First-principles data

At the r2SCAN level, La2PtSe in R-3m shows a lattice constant a of 4.215 Å, a c-axis length of 22.35 Å, a calculated density of 7.995 g/cm3 and an avg. NN distance r_NN of 3.020 Å.
In experiments on TiCo (Pm-3m), a = 3 Å (cP2). At the r2SCAN level, B2 TiCo in Pm-3m shows a lattice constant a of 2.987 Å, a calculated density of 6.654 g/cm3, an avg. NN distance r_NN of 2.587 Å, a distance from cobalt to the closest atom in its first coordination shell of 2.587 Å and a maximum first-shell Co–neighbour separation r_max of 2.587 Å.
At the HSE06 level, CdO5SiSn in C2/c shows a lattice constant a of 6.867 Å, a b-axis lattice constant of 8.669 Å, a c-axis length of 7.313 Å, a calculated density of 5.705 g/cm3, an avg. NN distance r_NN of 1.783 Å and a conventional unit-cell parameter β of 114.9 deg.
Experiment gives AgGaO2 (3-layer polytype, R-3m) at ambient pressure a = 2.989, c = 18.534 Å (powder). According to r2SCAN, alpha-AgGaO2 in R-3m (at 10 GPa) has a lattice constant a of 2.925 Å, a c-axis length of 18.42 Å, a calculated density of 7.651 g/cm3, an avg. NN distance r_NN of 1.990 Å, a distance from gallium to the closest atom in its first coordination shell of 1.966 Å and a maximum first-shell Ga–neighbour separation r_max of 1.966 Å.